DFT results

formula & symmetry & system & observed & theory & V/N [Å^3/atom] \\
\hline
InBNP & Pmm2, No. 25 & - & - & r2SCAN+rVV10 & 17.7 \\
lanthanum silicide La$_5$Si$_3$ & I4/mcm, No. 140 & - & volume = 28.05 Å³/atom (diffraction) & GGA-PBEsol & 26.6 \\
Bi3SbSe3Te3 & Cm & - & - & MACE-MPA-0 (machine-learned potential) & 33.3 \\
gallium aluminum phosphide Ga$_2$AlP$_3$ & P3m1, No. 156 & - & - & r2SCAN+D4 & 20.1 \\
ordered In$_{0.8}$Al$_{0.2}$P$_{0.2}$As$_{0.8}$ & Cm, No. 8 & -1% isotropic strain within the (010) plane & - & r²SCAN & 26.3 \\
ordered Sb$_2$S$_{1.5}$Se$_{1.5}$ & P2$_1$/m, No. 11 & -0.5% isotropic strain within the (001) plane & - & PET-MAD-S 1.6+D3(BJ) (machine-learned potential) & 26.1 \\
ordered Zr$_{0.5}$Ti$_{0.5}$S$_2$ & P-4m2, No. 115 & at a pressure of 4 GPa & - & PET-OMat-S (machine-learned potential) & 18.8 \\
ordered AlAs$_{0.5}$Sb$_{0.5}$ & P4/mmm, No. 123 & - & - & LDA & 20.3 \\
ordered Na$_{0.5}$Li$_{0.5}$NbSe$_3$ & R32, No. 155 & - & - & MACE-MPA-0 (machine-learned potential) & 24.2 \\
3R-WS2 & R3m & - & volume = 17.74 Å³/atom (diffraction) & PBEsol+D3(BJ) & 16.4 \\
Ni2Ge & P63/mmc & - & - & LDA & 11.1 \\
barium zirconium tin oxide Ba$_2$ZrSnO$_6$ & P4/mmm, No. 123 & +1.5% isotropic strain within the (100) plane & - & PET-OMAD-S (machine-learned potential) & 14.7 \\
ordered Ga$_{0.5}$Al$_{0.5}$As & P3m1, No. 156 & -2.4% isotropic strain within the (0001) plane & - & GGA-PBE & 23.1 \\
Zr3Se2S4 & P-1 & -0.5% biaxial strain in the (001) plane & - & CHGNet 0.3.0+D3(BJ) (machine-learned potential) & 23.2 \\
In$_3$NPAs & P3m1, No. 156 & - & - & GGA-PBE & 24.0 \\
ordered PtGe$_{0.375}$Si$_{0.625}$ & Pm, No. 6 & - & - & PET-MAD-S 1.6 (machine-learned potential) & 15.6 \\